Within DFT-PBEsol, Mg2Zn2S3Se(11-20) surface [P3m1] (7.9 Å thick film) is found to have an electron affinity (EA) of 3.42 eV.
Within DFT-PBE, 4H-SiC(10-10) surface [P63mc] (10.7 Å layer with hydrogen surface passivation) is found to have an electron affinity (EA) of 2.42 eV.
Within DFT-PBEsol, a two-dimensional crystal of Pt4S4TeSe3 (remark: doubtful) is found to have an electron affinity (EA) of 4.95 eV.
Within DFT-PBE, Li2HfF6(10-10) surface [P-31m] (17.2 Å thick film) is found to have an electron affinity (EA) of 1.02 eV.
Within DFT (LDA), a (001)-oriented surface of thenardite (Na2SO4) [Fddd] (9.4 Å thick film) is found to have an electron affinity (EA) of 2.71 eV.
A two-dimensional crystal of H4MgCdO4 [C2/m] (1 ML) was studied in r²SCAN+D3(BJ), where its electron affinity (EA) equals 1.20 eV.
Within r²SCAN+rVV10, GaAlSb2(11-20) surface [P3m1] (6.6 Å thick film) is found to have an electron affinity (EA) of 4.58 eV.
Within DFT-HSE06, a two-dimensional crystal of Sb2S3 [R-3m] (1 ML) is found to have an electron affinity (EA) of 4.94 eV.
Within DFT-PBE, Tl3AsSe2S(010) surface [Cm] (9.6 Å thick film) is found to have an electron affinity (EA) of 3.29 eV.
Within DFT-HSE06, a two-dimensional crystal of alpha-Bi2Se3 (2-layer stack) is found to have an electron affinity (EA) of 4.96 eV.
Within PBE+U, a (100)-oriented surface of TiO2(B) (17.3 Å thick film) is found to have an electron affinity (EA) of 4.27 eV. Experimentally, TiO2 (phase not stated) has an electron affinity of 4 eV.
InGaPAs(11-20) surface [R3m] (8.3 Å thick film) was studied in DFT-HSE06, where its electron affinity (EA) equals 3.62 eV.
Within DFT-r2SCAN, a sheet of Hf3Se4STe is found to have an electron affinity (EA) of 4.88 eV.
The (11-20) surface of CdSiNSb [P3m1] (5.9 Å film) was studied in DFT-PBE, where its electron affinity (EA) equals 4.03 eV.
Within DFT-PBE, the (100) surface of ZrSe2 [Pca21] (6.7 Å film) is found to have an electron affinity (EA) of 3.34 eV. Experiment gives ZrSe2 (P-3m1) an electron affinity of 5.02 eV ((001) face, photoemission threshold minus known band gap).
Within DFT-HSE06, a two-dimensional crystal of InTe [P63/mmc] (2-layer stack) is found to have an electron affinity (EA) of 3.79 eV.
Within DFT-PBEsol, Si3C2Ge(110) surface [C2221] (13.6 Å thick film) is found to have an electron affinity (EA) of 4.25 eV.
Al4AsSb3(11-20) surface [R3m] (4.3 Å thick film) was studied in PBE+D3(BJ), where its electron affinity (EA) equals 3.68 eV.
Within DFT-PBE, GaAlTeO6(100) surface [P-421m] (4.6 Å thick film) is found to have an electron affinity (EA) of 6.17 eV.
GaAlNAs(11-20) surface [R3m] (5.4 Å thick film) was studied in DFT-PBE, where its electron affinity (EA) equals 4.74 eV.
Within DFT-r2SCAN, CdZn4Se5(11-20) surface [R3m] (6.2 Å thick film) is found to have an electron affinity (EA) of 3.78 eV.
The (11-20) surface of SnGe2SeTe2 [P3m1] (6.3 Å film) was studied in DFT (LDA), where its electron affinity (EA) equals 4.42 eV.
Within PBE+D3(BJ)+SOC, zinc-blende MgSe(110) surface (6.3 Å thick film) is found to have an electron affinity (EA) of 3.28 eV.
A two-dimensional crystal of Janus PtSSe [P3m1] (1 ML) was studied in DFT-r2SCAN (remark: doubtful), where its electron affinity (EA) equals 4.90 eV.
Within PBE+D3(BJ), a two-dimensional crystal of WMoTe4 [Cm] (3-layer stack) (remark: doubtful) is found to have an electron affinity (EA) of 3.87 eV.
Within DFT-PBEsol, AgBiAsI(11-20) surface [R3m] (12.5 Å thick film) (remark: doubtful: the cells may differ in a second way, such as a distortion that only some of them made, so their differences needn't come from the stated change) is found to have an electron affinity (EA) of 4.16 eV.
Within DFT-PBEsol, a slab cut parallel to the (111) plane of SrF2 (t ≈ 10 Å, outermost F atoms replaced with Cl) is found to have an electron affinity (EA) of 3.26 eV.
BaSrCuO2Br(11-20) surface [R3m] (6.1 Å thick film) was studied in DFT-HSE06, where its electron affinity (EA) equals 1.39 eV.
Within HSE06@PBE, a (010) film of CdHgZnTe3 (about 9 Å thick ({100} on the underlying tetragonal axes), with S for the outermost Te) is found to have an electron affinity (EA) of 4.66 eV.
Within DFT-PBEsol, wurtzite SiGe(10-10) surface (16.9 Å layer with hydrogen surface passivation) is found to have an electron affinity (EA) of 3.72 eV.
A slab cut parallel to the (11-20) plane of LiGaS2 (approximately 8 Å thick, indexed in the ordered unit cell, with Se on the outermost S sites) was studied in r²SCAN+rVV10, where its electron affinity (EA) equals 3.89 eV.
GaAlN2(11-20) surface [R3m] (4.7 Å thick film) was studied in PBE0@PBE, where its electron affinity (EA) equals 3.32 eV.